Boltzmann equation in r²SCAN predicts that BaThTe$_{3}$ (#62) (temperature: 300) has a κ$_{l}$,avg (300 K, phonon BTE, r2SCAN) of 0.77 W m-1 K-1, a r2SCAN BTE phonon thermal conductivity κ$_{ph}$ in the direction of poorest heat conduction at room temperature of 0.44 W m-1 K-1, a κ$_{ph}$ anisotropy ratio (max/min, 300 K, r2SCAN-BTE) of 3.12, a mean relative phonon linewidth at room temperature (BTE, r2SCAN) of 2.30 % and a Wigner coherence term as a fraction of the total lattice thermal conductivity at room temperature (r2SCAN, Boltzmann transport) of 13.00 %.
r²SCAN+U gives ilmenite-type MnSnO$_{3}$ a volume of 12.1 Å3/atom. Measurements on it find a volume of 12.02 Å³/atom (diffraction).
Boltzmann equation in the hybrid HSE06 gives NaSrVSiO$_{6}$ (#216) (temperature: 300, grain: 20) a mode-averaged relative phonon linewidth ⟨Γ/ω⟩ (HSE06 + BTE, 300 K) of 11.47 %.
r2SCAN gives CdSn$_{2}$GeSe$_{4}$ (#160) (gap: HSE06, wavelength: 589, thickness: 500) a theoretical E$_{P}$ at the smallest direct gap of 0.57 eV.
r²SCAN+U gives Mn$_{2}$SnO$_{6}$ (#162) a net magnetic moment μ of 0.67 μB per atom.
r2SCAN gives Mn$_{3}$Sn$_{2}$S$_{2}$ (0001) (#166) a γ$_{surf}$ of 0.47 J m⁻².
r²SCAN+U predicts that Ti$_{2}$O$_{3}$ (#29) (remark: the magnetic order is undecided) has a largest atomic magnetic moment of 0.69 μB, a spontaneous magnetization of 0.00 T and an energetic preference for ferromagnetism over the lowest-lying alternative ordering of -5.1 meV per magnetic atom.
r²SCAN+U gives CaNi$_{3}$CoO$_{8}$ (#166) a theoretical bandgap energy of 0.00 eV.